| Crystal | Space group | System | measured | Functional | Remark | Result |
|---|---|---|---|---|---|---|
| Al₂MgO₄ spinel | Fd-3m | - | volume 9.87 Å³/atom (diffraction) | LDA | - | volume per atom 9.2 Å^3/atom |
| cubic SnBaO₃ | Pm-3m | - | Debye temperature 497 K (cubic, single crystal, calorimetric) | B3LYP | - | θ_Debye 500 K |
| CsCl-type CsBr | Pm-3m | - | bulk modulus 15.7 GPa (B2 (CsCl-type)) | rev-vdW-DF2 | - | bulk elastic modulus 16 GPa |
| Na2WO4 | Fd-3m | - | a = 9.13 Å (298 K, time-of-flight neutron powder diffraction) | PBE | - | unit-cell parameter a 9.247 Å |
| orthorhombic NaInTe₂O₆ | Pbca | - | a = 8.265, b = 13.568, c = 10.673 Å (298 K, diffraction, on the paper's own axes) | revTPSS | - | unit-cell parameter a 8.181 Å; b 13.649 Å; lattice constant c 10.787 Å |
| orthorhombic GaLaO₃ | Pnma | structure from r2SCAN relaxation | band gap 4.4 eV (orthorhombic perovskite) | HSE06 with spin-orbit coupling | - | computed E_g^dir 5.51 eV |
| tetragonal BiOI | P4/nmm | - | - | PET-OMat, harmonic, on a structure that the potential relaxed and DFT didn't | without LO-TO splitting | highest Γ-point phonon frequency 445 cm^-1 |
| monoclinic LaCsP₄O₁₂ | P2₁ | - | - | r2SCANh | - | unit-cell parameter a 7.253 Å; b 9.324 Å; lattice constant c 8.870 Å; angle β between lattice vectors a and c 99.37 ° |
| columbite-type Nb₂MgO₆ | - | - | - | PBE | - | electronic contribution to the dielectric constant 4.86 |
| V₂GeC MAX phase | - | - | - | PET-MAD, harmonic, on a structure that the potential relaxed and DFT didn't | without LO-TO splitting | highest Γ-point phonon frequency 663 cm^-1 |
| Pd2TiIn | Fm-3m | - | - | r2SCAN0 | - | m_spin(Ti) 0.98 μB |
| ZrCl4 | P2/c | - | formation enthalpy -980.5 kJ/mol (single crystal, 298 K) | r2SCAN | - | formation energy from the elements -2.10 eV atom⁻¹ |
| hexagonal AuEuSb | P6₃/mmc | - | volume 26.70 Å³/atom (diffraction) | HSE06 | - | volume per atom 27.6 Å^3/atom |
| orthorhombic Cs₂Ba₃P₄O₁₄ | P2₁2₁2₁ | - | - | LDA | - | computed E_g^dir 5.01 eV |
| crednerite MnCuO₂ | - | - | a = 5.592, b = 2.883, c = 5.892 Å (on the paper's own axes) | AM05 | - | unit-cell parameter a 5.556 Å; b 2.845 Å; lattice constant c 5.862 Å; angle β between lattice vectors a and c 103.71 ° |
| Heusler-type Mn₃Si | - | - | volume 11.71 Å³/atom (diffraction) | optB86b-vdW | - | volume per atom 10.9 Å^3/atom |
| rock-salt KCl | Fm-3m | - | a = 6.28 Å (298 K, x-ray diffraction) | vdW-DF3-opt2 | - | unit-cell parameter a 6.223 Å |
| orthorhombic BaSi₂O₅ | Pnma | - | a = 13.538, b = 7.696, c = 4.636 Å (powder XRD, on the paper's own axes) | HSE06+D3 | - | unit-cell parameter a 13.430 Å; b 7.636 Å; lattice constant c 4.573 Å |
| Co2SiO4 | Pnma | - | ordered moment 3.3 μB (olivine, for Co, neutron diffraction) | MS2 | - | m_spin(Co) 2.55 μB |
| AlB2-type VB2 | P6/mmm | - | Young's modulus 510 GPa | HSEsol | - | effective isotropic shear modulus μ 285 GPa; tensile modulus (isotropic) 661 GPa; ν_iso 0.162; C11 781 GPa; C12 135 GPa; C13 132 GPa |
| eskolaite (Cr₂O₃) | - | - | shear modulus 129 GPa, Young's modulus 276 GPa (probably elevated), Poisson's ratio 0.266 (isotropic average of measured elastic constants), C11 374 GPa (eskolaite, 298 K), C12 148 GPa (single crystal), C13 175 GPa (eskolaite, 298 K) | vdW-DF2 | - | effective isotropic shear modulus μ 100 GPa; tensile modulus (isotropic) 257 GPa; ν_iso 0.279; C11 307 GPa; C12 119 GPa; C13 147 GPa |
| tetragonal CuSr₂O₂Br₂ | I4/mmm | - | - | RPBE | it relaxed far from the starting structure | formation energy from the elements -1.82 eV atom⁻¹ |
| LiCa3OsO6 | R-3c | - | ordered moment 2.2 μB (for Os, neutron powder diffraction) | SCAN | - | m_spin(Os) 1.30 μB |
| Sr(N3)2 | Fddd | - | static permittivity 8.3 | RPBE | - | low-frequency dielectric constant 8.1 |
| half-Heusler SnIrMn | - | - | - | PBE | in its own antiferromagnetic order | total magnetic moment per atom 0.00 μB per atom |
| hexagonal V₆BaO₁₁ | P6₃/mmc | - | - | HSE06 | - | computed E_g^dir 1.74 eV |
| hcp Y | P6₃/mmc | - | a = 3.65 Å (hexagonal) | r2SCANh | - | unit-cell parameter a 3.646 Å; lattice constant c 5.907 Å |
| BaTi4O9 | Pmmn | - | - | HSEsol | - | formation energy from the elements -3.32 eV atom⁻¹ |
| orthorhombic Ni₁₂LaB₆ | Cmc2₁ | - | a = 9.598, b = 7.414, c = 11.075 Å (diffraction, on the paper's own axes) | r2SCAN0 | - | unit-cell parameter a 9.446 Å; b 7.333 Å; lattice constant c 10.980 Å |
| hexagonal Os₂La | P6₃/mmc | - | a = 5.419, c = 9.083 Å (MgZn2 type (C14)) | HSEsol | - | unit-cell parameter a 5.260 Å; lattice constant c 9.290 Å |
| stibnite Sb2S3 | Pnma | - | smallest direct gap 1.72 eV (single crystal, direct, optical absorption) | LAK | - | computed E_g^dir 1.77 eV |
| RuO2 | P42/mnm | - | - | PBE | the same as without the splitting, since it is a metal in PBE | highest phonon frequency as q → 0 including the nonanalytic term 678 cm^-1 |